Simulation summary

With mBEEF, we obtain for trigonal SrH₂CdO₂Cl₂ [#156] a cell volume per atom of 17.4 A^3/atom.
Calculations on Mg3Pd4In2 [P-3m1] with r²SCAN yield a cell volume per atom of 17.0 A^3/atom.
In the lab, ZnP2 (P43212) shows a volume of 19.99 Å³/atom (diffraction). With GGA-PBEsol, we obtain for α-ZnP2 [P43212] a cell volume per atom of 19.3 A^3/atom.
As measured, CrB2 (P6/mmm) has a volume of 7.82 Å³/atom (diffraction). With LDA, we obtain for hexagonal CrB₂ [#194] a cell volume per atom of 7.5 A^3/atom.
Calculations on triclinic InSb₂Te [#2] with PET-OMat-S (machine-learned potential) yield a cell volume per atom of 31.4 A^3/atom.
Calculations on CaAuPdGe2 [I-4m2] with r2SCAN+rVV10 yield a cell volume per atom of 19.3 A^3/atom.
With r²SCAN, we obtain for Ti2Si [P4/nmm] a cell volume per atom of 15.7 A^3/atom.
Measurements on unstrained NbIr3 (Pm-3m) find a volume of 14.75 Å³/atom (diffraction). Calculations on Cu3Au-type NbIr₃ (+1% uniaxial strain along [111]) with PET-OMAD-S (machine-learned potential) yield a cell volume per atom of 14.7 A^3/atom.
Calculations on tetragonal CuAg₂SnTe₄ [#121] with r²SCAN yield a cell volume per atom of 30.9 A^3/atom.
With r2SCAN+D3(BJ), we obtain for rhombohedral SrTe₂O₆ [#146] a cell volume per atom of 14.9 A^3/atom.
Calculations on PdAlTe4 [P-1] with SG4 yield a cell volume per atom of 24.6 A^3/atom.
With LDA, we obtain for HgZn4S2Se3 [R3m] a cell volume per atom of 21.7 A^3/atom.
Calculations on B3 BeS (+1.5% biaxial strain in the (110) plane) with GGA-PBEsol yield a cell volume per atom of 14.5 A^3/atom.
Calculations on Rb2LiBi [Cmcm] (-2% biaxial strain in the (001) plane) with r²SCAN yield a cell volume per atom of 40.5 A^3/atom.
Calculations on monoclinic ScAlB₂N₄ [#6] with PET-MAD-S 1.6 (machine-learned potential) yield a cell volume per atom of 8.9 A^3/atom.
With GGA-PBEsol, we obtain for B2AsP [P3m1] (3 + 3 superlattice) a cell volume per atom of 12.5 A^3/atom.